First-principles data

PBE+D3(BJ) predicts that MoSe₂Te₂W in P2₁/m (+2.25% uniaxial deformation along [100]) has an a-axis length of 6.399 Å, a unit cell dimension b of 3.272 Å, a unit-cell edge length c of 13.20 Å, a density ρ of 8.454 g cm⁻³, a mean nearest-neighbor separation of 2.612 Å and a distance from selenium to the closest atom in its first coordination shell of 2.499 Å.
DFT-PBE predicts that CaOsO2Se in P4/mmm has an a-axis length of 3.897 Å, a unit-cell edge length c of 5.553 Å, a density ρ of 6.722 g cm⁻³, a mean nearest-neighbor separation of 2.271 Å, a distance from calcium to the closest atom in its first coordination shell of 2.755 Å and a longest Ca bond length in the first coordination shell of 2.755 Å.
PBE+U predicts that Sr2CrTeO6 in P-1 has an a-axis length of 5.602 Å, a unit cell dimension b of 5.602 Å and a unit-cell edge length c of 5.805 Å.
DFT-PBEsol gives Tl2SnGeCl6 in P4/mmm (at 8 GPa) an a-axis length of 4.981 Å, a unit-cell edge length c of 9.924 Å, a density ρ of 5.482 g cm⁻³, a mean nearest-neighbor separation of 2.651 Å and a mean distance d_avg of the 12 nearest atoms from the Tl site of 3.519 Å.
In the lab, unstrained BN (hexagonal, graphite type, P63/mmc) shows a = 2.51, c = 6.69 Å (298 K). In the lab, unstrained BN (layered, graphite-like, P63/mmc) shows a density of 2.25 g/cm³. rev-vdW-DF2 predicts that h-boron nitride (biaxial ε∥ = +0.75%, (0001) plane) has an a-axis length of 2.529 Å, a unit-cell edge length c of 6.556 Å, a density ρ of 2.270 g cm⁻³, a mean nearest-neighbor separation of 1.460 Å, a distance from boron to the closest atom in its first coordination shell of 1.460 Å and a longest B bond length in the first coordination shell of 1.460 Å.
rev-vdW-DF2 predicts that N₂NiPb₂ in I4/mmm (P = 12 GPa) has an a-axis length of 3.541 Å, a unit-cell edge length c of 11.69 Å, a density ρ of 11.35 g cm⁻³, a mean nearest-neighbor separation of 2.043 Å, a distance from nickel to the closest atom in its first coordination shell of 1.807 Å and a longest Ni bond length in the first coordination shell of 1.807 Å.
DFT-PBEsol predicts that NaNbO₂S in P4/mmm (P = 15 GPa) has an a-axis length of 3.821 Å, a unit-cell edge length c of 4.768 Å, a density ρ of 4.292 g cm⁻³, a mean nearest-neighbor separation of 2.164 Å, a distance from sodium to the closest atom in its first coordination shell of 2.702 Å and a longest Na bond length in the first coordination shell of 2.702 Å.
DFT-PBEsol gives Ge₂Ni₅Pt₃Si₂ in P3m1 an a-axis length of 3.932 Å, a unit-cell edge length c of 11.54 Å, a density ρ of 11.61 g cm⁻³ and a mean nearest-neighbor separation of 2.370 Å.
DFT-r2SCAN predicts that Cd₅HgS₃Te₃ in P3m1 has an a-axis length of 4.402 Å, a unit-cell edge length c of 21.66 Å, a density ρ of 5.674 g cm⁻³, a mean nearest-neighbor separation of 2.626 Å, a distance from sulfur to the closest atom in its first coordination shell of 2.541 Å and a longest S bond length in the first coordination shell of 2.646 Å.
PBE+D3(BJ) gives NbMoS4 in P-6m2 (+1.5% biaxial strain in the (0001) plane) an a-axis length of 3.274 Å, a unit-cell edge length c of 11.94 Å, a density ρ of 4.752 g cm⁻³, a mean nearest-neighbor separation of 2.445 Å, a distance from sulfur to the closest atom in its first coordination shell of 2.428 Å and a longest S bond length in the first coordination shell of 2.462 Å.
In experiments on NiPSe3 (C2/m), a = 6.14 Å (on the paper's own axes). rVV10 predicts that NiPSe₃ in C2/m (P = 4.5 GPa) has an a-axis length of 6.123 Å, a unit cell dimension b of 10.64 Å, a unit-cell edge length c of 6.342 Å, a density ρ of 5.524 g cm⁻³, a mean nearest-neighbor separation of 2.303 Å and a mean distance d_avg of the 5 nearest atoms from the P site of 2.483 Å.
DFT-PBE predicts that ordered Sn₀.₂₅Si₀.₂₅Ge₀.₅ in Pm (Pm atomic arrangement with 56% mixed pairs) has an a-axis length of 7.246 Å, a unit cell dimension b of 4.167 Å, a unit-cell edge length c of 10.19 Å, a density ρ of 4.726 g cm⁻³, a mean nearest-neighbor separation of 2.492 Å and a lattice parameter β (conventional cell) of 90.13 degrees.
DFT-PBEsol gives Sr2MgTeO6 in C2/m an a-axis length of 9.686 Å, a unit cell dimension b of 5.591 Å, a unit-cell edge length c of 5.637 Å, a density ρ of 5.652 g cm⁻³, a mean nearest-neighbor separation of 2.064 Å and a lattice parameter β (conventional cell) of 125.4 degrees.
DFT-PBEsol gives Nb₃Pd₄Si₄W in Pm an a-axis length of 6.393 Å, a unit cell dimension b of 3.705 Å, a unit-cell edge length c of 7.425 Å, a density ρ of 9.447 g cm⁻³, a mean nearest-neighbor separation of 2.476 Å and a lattice parameter β (conventional cell) of 90.42 degrees.
As measured, Hf3Ni2Si3 (Cmcm) has a = 3.831, b = 9.862, c = 13.003 Å (diffraction, on the paper's own axes). As measured, unstrained Hf3Ni2Si3 (orthorhombic, Cmcm) has a density of 9.97 g/cm³ (X-ray density, X-ray diffraction). DFT-PBE gives Hf₃Ni₂Si₃ in Cmcm (biaxial ε∥ = -1%, (001) plane) an a-axis length of 3.810 Å, a unit cell dimension b of 9.769 Å, a unit-cell edge length c of 13.02 Å, a density ρ of 10.10 g cm⁻³, a mean nearest-neighbor separation of 2.450 Å and a distance from silicon to the closest atom in its first coordination shell of 2.266 Å.
PBE+D3(BJ) predicts that S₄VW in P6̄m2 has an a-axis length of 3.146 Å, a unit-cell edge length c of 11.85 Å, a density ρ of 5.935 g cm⁻³, a mean nearest-neighbor separation of 2.373 Å, a distance from vanadium to the closest atom in its first coordination shell of 2.342 Å and a longest V bond length in the first coordination shell of 2.342 Å.
DFT-PBEsol predicts that AsBC₂ in Pmm2 has an a-axis length of 2.930 Å, a unit cell dimension b of 2.939 Å, a unit-cell edge length c of 4.261 Å, a density ρ of 4.967 g cm⁻³, a mean nearest-neighbor separation of 1.750 Å and a distance from boron to the closest atom in its first coordination shell of 1.684 Å.
DFT-PBEsol gives AsGa₃NP in Cm (biaxial ε∥ = -1%, (001) plane) an a-axis length of 12.10 Å, a unit cell dimension b of 3.637 Å, a unit-cell edge length c of 5.189 Å, a density ρ of 5.271 g cm⁻³, a mean nearest-neighbor separation of 2.106 Å and a distance from gallium to the closest atom in its first coordination shell of 1.949 Å.
DFT-PBEsol gives GeSi₂ in P3̄m1 an a-axis length of 3.895 Å, a unit-cell edge length c of 9.522 Å, a density ρ of 3.419 g cm⁻³, a mean nearest-neighbor separation of 2.363 Å, a distance from germanium to the closest atom in its first coordination shell of 2.388 Å and a longest Ge bond length in the first coordination shell of 2.453 Å.
DFT-PBEsol predicts that Sn3GeO8 in I-42m (-2.4% biaxial strain in the (001) plane) has an a-axis length of 4.834 Å, a unit-cell edge length c of 10.92 Å, a density ρ of 7.246 g cm⁻³, a mean nearest-neighbor separation of 1.911 Å, a distance from oxygen to the closest atom in its first coordination shell of 1.779 Å and a longest O bond length in the first coordination shell of 2.252 Å.
DFT-PBEsol gives ordered Ge₀.₅Si₀.₅O₂ in P6₃ an a-axis length of 5.077 Å, a unit-cell edge length c of 8.902 Å, a density ρ of 2.753 g cm⁻³ and a mean nearest-neighbor separation of 1.637 Å.
DFT-PBEsol gives TaNbO4 in Pmn21 an a-axis length of 2.874 Å, a unit cell dimension b of 9.890 Å, a unit-cell edge length c of 4.932 Å, a density ρ of 8.004 g cm⁻³ and a mean nearest-neighbor separation of 1.988 Å.
DFT-PBE predicts that HfNbO₄ in P4̄m2 (-2.4% uniaxial deformation along [110]) has an a-axis length of 3.553 Å, a unit-cell edge length c of 5.173 Å, a density ρ of 8.534 g cm⁻³, a mean nearest-neighbor separation of 2.042 Å, a distance from hafnium to the closest atom in its first coordination shell of 2.052 Å and a longest Hf bond length in the first coordination shell of 2.052 Å.
PBE+D3(BJ) predicts that Mo₃ReS₈ in Pmm2 (-1.5% uniaxial deformation along [100]) has an a-axis length of 3.085 Å, a unit cell dimension b of 12.08 Å, a unit-cell edge length c of 5.466 Å, a density ρ of 5.955 g cm⁻³, a mean nearest-neighbor separation of 2.388 Å and a distance from molybdenum to the closest atom in its first coordination shell of 2.390 Å.
In experiments on PtSi (Pnma), a = 5.577 Å (diffraction, on the paper's own axes). In experiments on unstrained PtSi (orthorhombic, Pnma), the density is 12.4 g/cm³ (298 K). DFT-PBEsol gives orthorhombic platinum monosilicide (-1% uniaxial deformation along [010]) an a-axis length of 5.603 Å, a unit cell dimension b of 3.572 Å, a unit-cell edge length c of 5.936 Å, a density ρ of 12.48 g cm⁻³, a mean nearest-neighbor separation of 2.425 Å and a distance from platinum to the closest atom in its first coordination shell of 2.425 Å.
PBE+U gives CsCrSiO4 in Pnma an a-axis length of 9.220 Å, a unit cell dimension b of 5.473 Å and a unit-cell edge length c of 10.34 Å.
DFT-PBE predicts that WMo5N6 in P-3m1 has an a-axis length of 2.858 Å, a unit-cell edge length c of 17.15 Å, a density ρ of 10.24 g cm⁻³, a mean nearest-neighbor separation of 2.177 Å, a distance from tungsten to the closest atom in its first coordination shell of 2.179 Å and a longest W bond length in the first coordination shell of 2.179 Å.
DFT-PBEsol gives PbSn in F222 an a-axis length of 3.204 Å, a unit cell dimension b of 8.448 Å, a unit-cell edge length c of 42.98 Å, a density ρ of 9.302 g cm⁻³, a mean nearest-neighbor separation of 3.092 Å and a shortest Pb–X distance (X any atom) of 3.099 Å.
DFT-PBE gives Ni2CuSn in F-43m (at 6 GPa) an a-axis length of 5.930 Å, a density ρ of 9.546 g cm⁻³, a mean nearest-neighbor separation of 2.568 Å, a distance from nickel to the closest atom in its first coordination shell of 2.568 Å, a longest Ni bond length in the first coordination shell of 2.568 Å and a relative volume variation of -3.694 %.
DFT-PBEsol predicts that Cd₂LaNaP₄Zn₂ in Pm (+1% uniaxial deformation along [010]) has an a-axis length of 6.992 Å, a unit cell dimension b of 4.199 Å, a unit-cell edge length c of 7.129 Å, a density ρ of 5.089 g cm⁻³, a mean nearest-neighbor separation of 2.585 Å and a distance from cadmium to the closest atom in its first coordination shell of 2.531 Å.
In the lab, ZrO2 (P21/c) shows a = 5.151, b = 5.212, c = 5.317 Å (high-resolution neutron powder diffraction, on the paper's own axes). In the lab, unstrained ZrO2 (baddeleyite, P21/c) shows a density of 5.7 g/cm³ (specific gravity). DFT-PBEsol gives monoclinic zirconium(IV) oxide (+0.75% uniaxial deformation along [010]) an a-axis length of 5.109 Å, a unit cell dimension b of 5.251 Å, a unit-cell edge length c of 5.274 Å, a density ρ of 5.864 g cm⁻³, a mean nearest-neighbor separation of 2.088 Å and a distance from zirconium to the closest atom in its first coordination shell of 2.057 Å.
DFT-PBEsol gives a 2D sheet of Bi₂S₃Sb₂SeTe₂ an a-axis length of 3.998 Å, a unit cell dimension b of 14.42 Å, a mean nearest-neighbor separation of 2.680 Å and a thickness between the outermost atoms of 6.967 Å.